Y5Pb2O12 [C2/m], lattice parameters set to Y5Ge2O12 values by DFT-r2SCAN → average nearest-neighbour interatomic distance 2.144 Å, average distance from the Pb site to its 6 nearest neighbors 2.093 Å
AuAlTe2 [I-42d] by MS2 (remark: doubtful: it includes the strain energy of another functional's geometry) → E_f -0.30 eV/atom
Sc2S [P-3m1] by LAK → E_f -1.34 eV/atom
1T-PdSe2 [P-3m1], -1% uniaxial strain along [0001] by SCAN → theoretical Eg 0.00 eV [observed: unstrained PdSe2 (layered pentagonal, Pbca): band gap 0.49 eV (300 K, photoconductor spectral response)]
K3Na6As2P [Immm], +3% biaxial strain in the (010) plane by DFT-HSE06 → d_max from K to its first coordination shell 3.236 Å, strain perpendicular to the (010) plane -2.096 %
Sb3Al2AsN2P2 [Cm] by PET-OMAD-S (machine-learned potential) → isotropic shear modulus μ (Hill approximation) 21.89 GPa, Young's modulus (Voigt–Reuss–Hill average) 53.72 GPa, Hill-averaged Poisson ratio 0.227, longitudinal acoustic velocity (polycrystalline average) 3.649 km s⁻¹, vt (polycrystal) 2.168 km s⁻¹, θD from elastic constants 259.8 K
famatinite (Cu3SbS4), +2% axial strain in the [100] direction by rev-vdW-DF2 → D(E) averaged from about 0.2 eV below to about 0.2 eV above EF 0.206 states/eV per atom
CsLiCu2Br4 [I222] by DFT-HSE06 → mean atomic volume 34.1 Å³ per atom
Ca2LaGaN [P4/mmm] by DFT-r2SCAN → E_f -0.84 eV/atom
WZr4TiN6 [P4mm] by OFR2 → D(E) averaged from about 0.4 eV below to about 0.4 eV above EF 0.442 states/eV per atom
sodalite-type C4A3 by TM → mean atomic volume 14.9 Å³ per atom [observed: volume 15.12 Å³/atom (diffraction)]
MgIn2Se3S [P1] by DFT-PBEsol → longitudinal acoustic velocity (polycrystalline average) 3.268 km s⁻¹, vt (polycrystal) 1.815 km s⁻¹, θD from elastic constants 200.3 K
ScBiSe3 [P2_1/m] by DFT-PBEsol → vt (polycrystal) 1.550 km s⁻¹, θD from elastic constants 171.3 K
copper(I) tetracyanoborate [P-43m], -1.5% axial strain in the [001] direction by r²SCAN+D4 → static εr 3.3
NaLi2Sb [R3m] by DFT-r2SCAN → E_f -0.64 eV/atom
Lu2Zr2S7 [Fd-3m] by DFT-PBEsol → isotropic shear modulus μ (Hill approximation) 24.58 GPa, Young's modulus (Voigt–Reuss–Hill average) 67.21 GPa, C11 140.4 GPa, C12 56.19 GPa, C44 16.88 GPa
CoPtCu [Imm2] by DFT-HSE06 → net magnetization 0.86 μ_B/atom
ScNiF6 [R-3] by DFT-r2SCAN → largest local spin magnetic moment μ_spin 2.259 μ_B
ordered NbSe0.75S0.25 [P-6m2] by v2-sregTM (remark: doubtful: the average over energy may be far from the value at the Fermi level itself, and can even change the other way) → D(E) averaged from about 0.2 eV below to about 0.2 eV above EF 0.529 states/eV per atom
Ta2CuAs4 [P-4m2] by DFT-PBEsol (remark: without LO-TO splitting) → highest-frequency Γ mode without LO–TO splitting 279 1/cm
Sr2TiGeO6 [Fm-3m] by DFT-PBEsol (remark: without LO-TO splitting) → highest-frequency Γ mode without LO–TO splitting 814 1/cm
MgZnS2 [Pmc21] by DFT-r2SCAN → theoretical Eg 3.31 eV
La3ScS4 [Pm-3m] by r²SCAN-L → D(E) averaged from about 0.4 eV below to about 0.4 eV above EF 0.654 states/eV per atom, excess enthalpy over a mechanical mixture of Fm-3m ScS and Fm-3m LaS 113.4 meV atom⁻¹
ZnVN2 [R-3m] by DFT-PBEsol → bulk elastic modulus 251 GPa